Computed values

GaPbIO6 (P312), (11-20) surface, 10.3 Å film by DFT-r2SCAN → surface energy 1.0 J/m^2
Bi₂InTi₅(101) surface (#140), 12.0 Å thick layer by DFT (LDA) → electronic density of states near the Fermi level (within about 0.2 eV) 1.301 states/eV per atom
thallium(I) orthophosphate (#173), Ge(P) defect, 1/4 substitution by AM05 (remark: doubtful: it includes the strain energy of another functional's geometry) → substitution energy 4.8 eV
4H-zinc(II) sulfide, As(Zn) defect (site 2 of 2), 1/16 substitution by DFT-r2SCAN → total spin magnetic moment of the cell 1 Bohr magnetons, maximum spin magnetic moment on a single atom 0.377 Bohr magnetons
indium monobismuthide (#129), Ru(In) defect, 1/16 substitution by DFT-HSE06 → electronic density of states near the Fermi level (within about 0.4 eV) 0.358 states/eV per atom
Sr2TeH2 (I4/mmm), (100) surface, 8.2 Å film by mBEEF → computed energy gap 0.9 eV
Co₂PdGe₂ (#127) by DFT (LDA) → computed energy gap 0.0 eV
CuMo(110) surface (#123), 9.1 Å thick layer by DFT (LDA) → electronic density of states near the Fermi level (within about 0.2 eV) 1.165 states/eV per atom
MnK₂I₆ (#225) by DFT-HSE06 → maximum spin magnetic moment on a single atom 4.032 Bohr magnetons
TaLaBa₂O₆ (#12), Sc(La) defect, 1/4 substitution by DFT-HSE06 → computed largest energy gap near the Fermi level 4.878 eV, computed ε(lowest unoccupied) − ε(highest occupied) 4.878 eV
HfTlS₂F(010) surface (#11), 12.7 Å thick layer by DFT (LDA) → E_vac − E_CBM 4.4 eV
BiSr₂SbO₄BrCl (#6) by HSE03 (remark: doubtful: it includes the strain energy of another functional's geometry) → formation energy referenced to the Pm phases of Sr₂Sb₂O₄BrCl and Sr₂Bi₂O₄BrCl -1.043 meV atom⁻¹
Co₈Mn₄VTa₃ (#221) by MACE-MPA-0 (machine-learned potential) → bulk elastic modulus 192 GPa
Al₂Ta₄CN (#164), P(N) defect, 1/4 substitution by DFT (LDA) (remark: doubtful: it includes the strain energy of another functional's geometry) → substitution energy 3.4 eV
Cu₂Pt₉Mo (#123), V(Pt)× defect (site 3 of 4), 48 atoms per supercell by DFT-PBEsol → electronic density of states near the Fermi level (within about 0.4 eV) 0.968 states/eV per atom
Gadox (Gd₂O₂S), (101̄1) surface, 11.8 Å thick layer by HISS → computed energy gap 1.2 eV [experimental value: bulk Gd2O2S (P-3m1): optical gap = 4.6 eV (roughly, at an unstated temperature)]
CoMnCrSi(110) surface (#216), 4.0 Å thick layer by DFT-PBEsol (remark: doubtful) → surface energy 2.6 J/m^2
PbPt₅Si (#123), Bi(Si) defect, 1/4 substitution by DFT-HSE06 → electronic density of states near the Fermi level (within about 0.4 eV) 0.170 states/eV per atom
VWPd4 (P4/mmm), (110) surface, 7.7 Å film by N12 → work function 4.3 eV
CaAuBi2 (I4/mmm), (100) surface, 4.7 Å film by PET-OMAD-S (machine-learned potential) → surface energy 0.5 J/m^2
AgNbHf (#129) by HSEsol → electronic density of states near the Fermi level (within about 0.2 eV) 0.634 states/eV per atom
Sb2AsS2 (C2/m), Ni substituting for Sb (3-fold site), 1 in 12 by r2SCAN+rVV10 → substitution energy 1.4 eV
Cs4HCl2Br (P2/m), neutral Cl vacancy (site 2 of 2), 32-atom cell, from the pure elements by DFT-PBEsol → ΔEf 4.3 eV
Co₄Zr₃Hf₃Si₆ (#38), Ni(Co) defect (site 2 of 2), 1/12 substitution by r2SCAN-L (remark: doubtful: it includes the strain energy of another functional's geometry) → substitution energy -0.2 eV
Bi₂HgSn₂(001) surface (#2), 23.0 Å thick layer by optB86b-vdW (remark: doubtful: it includes the strain energy of another functional's geometry) → surface energy 0.7 J/m^2
CsRbMgMnF6 (Pmmm) by DFT-PBEsol → vL (polycrystal) 5.067 km s⁻¹, shear sound speed (polycrystalline) 2.801 km s⁻¹, Debye characteristic temperature from elastic data 379.6 K
Ga₃InAs₃Sb (#38), Cuᵢ× defect, 32-atom cell, chemical potentials of the pure elements by DFT (LDA) (remark: doubtful: it includes the strain energy of another functional's geometry) → ΔEf 1.4 eV
RuCaSr₂O₆ (#225) by DFT-HSE06 (remark: not the ground state) → net spin moment 0.2 μB/atom
Zr₄CN(110) surface (#109), 5.4 Å thick layer by optB88-vdW → electronic density of states near the Fermi level (within about 0.2 eV) 0.911 states/eV per atom
W₂MoNb₂Ta (#12) by DFT-PBEsol → enthalpy of formation -0.1 eV per atom
yttrium nickel borocarbide (#139) by PET-OMat-S (machine-learned potential) → average volume per atom 11 Å^3/atom
YLi₂CsBr₆ (#1), Cd(Li) defect (site 2 of 2), 1/6 substitution by DFT-HSE06 → computed largest energy gap near the Fermi level 2.611 eV, computed ε(lowest unoccupied) − ε(highest occupied) 1.259 eV, total spin magnetic moment of the cell 1 Bohr magnetons, maximum spin magnetic moment on a single atom 0.412 Bohr magnetons